crystal; space group; system; measured; theory; remark; result
RbKGaF5; Pmmm; -; -; r2SCAN+D4; -; calculated band gap 6.69 eV
cesium niobate; P4mm; -; -; DFT-LDA; -; "mean electronic relative permittivity 4.267; long-wavelength refractive index (mean over directions) 2.066; birefringence (extraordinary less ordinary index) -0.301"
AlB2N2P; I-4m2; -1.5% uniaxial strain along [001]; -; PET-OMAD-S (machine-learned potential); -; volume 9.3 Å³/atom
Mn2PtGe; P4/mmm; -; -; MS-B86bl; -; net moment 1.40 μB/atom
Al7P2As2Sb3; I-4m2; -; -; r2SCAN meta-GGA; -; "density 3.664 g/cm³; mean distance to the nearest neighbour 2.495 Å; lattice constant a 4.126 Å; lattice constant c 40.78 Å; mean distance from the Al site to its 4 nearest neighbours 2.528 Å"
CsLi2As; Pmmn; -; -; HSE06 hybrid DFT; -; calculated band gap 1.51 eV
HfTeSe; C2/m; -; -; MS1; -; density of states within about 0.4 eV of the Fermi level 0.143 states/eV per atom
Lu2AlGaW2O12; P-3; -; -; DFT (PBEsol); -; bulk modulus 95 GPa
Cd6HgS6Se; R3m; -; -; HSE06 hybrid DFT; -; energy of formation -0.71 eV/atom
Hf2Nb2Ga; I4/mmm; -; -; r2SCAN+SOC; -; energy of formation -0.24 eV/atom
La2ZnSn; Pmm2; -; -; r2SCAN+rVV10; -; "density of states within about 0.2 eV of the Fermi level 0.591 states/eV per atom; mean Fermi velocity 3.090 10⁵ m/s"
HfGaSi; Imma; -; -; PET-OMat-S (machine-learned potential); -; lowest optical phonon at the zone centre (negative if imaginary) 35.15 cm⁻¹
selenium dioxide; C2/c; -; -; HSE06+D3(BJ); doubtful: it relaxed to a cell whose proportions differ from the given one's by over 8%; calculated band gap 4.14 eV
AuAlTe2; I-42d; -; -; r2SCAN meta-GGA; without LO-TO splitting; top optical phonon 310 cm-1
Ti4MoS5Se5; P3m1; -; -; r2SCAN+rVV10; -; lowest optical phonon at the zone centre (negative if imaginary) 17.61 cm⁻¹
rhombohedral LaGaO3; R-3c; +2.4% uniaxial strain along [1-100]; -; DFT (PBEsol); -; "lowest optical phonon at the zone centre (negative if imaginary) -26.11 cm⁻¹; mean electronic relative permittivity 5.126; long-wavelength refractive index (mean over directions) 2.264"
AuCu5Sn2; I4/mmm; -; -; PBEsol+D3(BJ); -; energy of formation -0.01 eV/atom
ordered TiS1.5Te0.5; P3m1; -; -; TPSS; doubtful: it includes the strain energy of another functional's geometry; energy of formation -1.18 eV/atom
Zn2SeTe; R3m; -; -; r2SCAN meta-GGA; -; volume 25.6 Å³/atom
chalcopyrite AgInS2; I-42d; -; volume = 24.16 Å³/atom (diffraction); PET-OMat-S (machine-learned potential); -; volume 25.2 Å³/atom
SrMg2AuGa; I4mm; -; -; PET-OMAD-S (machine-learned potential); -; "shear modulus (Hill average) 16.03 GPa; Young's modulus (Hill average) 43.09 GPa; elastic constant C11 54.70 GPa; elastic constant C12 38.13 GPa; elastic constant C13 41.61 GPa; elastic constant C33 65.83 GPa"
ordered Mg0.5Cd0.5O; R-3m; -; -; DFT (PBEsol); -; "lowest optical phonon at the zone centre (negative if imaginary) 156.8 cm⁻¹; mean lattice thermal conductivity at 300 K 7.765 W/(m K); lattice thermal conductivity across the c axis at 300 K 8.107 W/(m K); lattice thermal conductivity along the c axis at 300 K 7.079 W/(m K); mean lattice thermal conductivity at 300 K with a single isotope of each element 7.963 W/(m K)"
Nb3B4; Immm; -; -; DFT (PBEsol); -; energy of formation -0.85 eV/atom
MgBe2Zn2Te5; R3m; -; -; PET-OMAD-S (machine-learned potential); without LO-TO splitting; top optical phonon 482 cm-1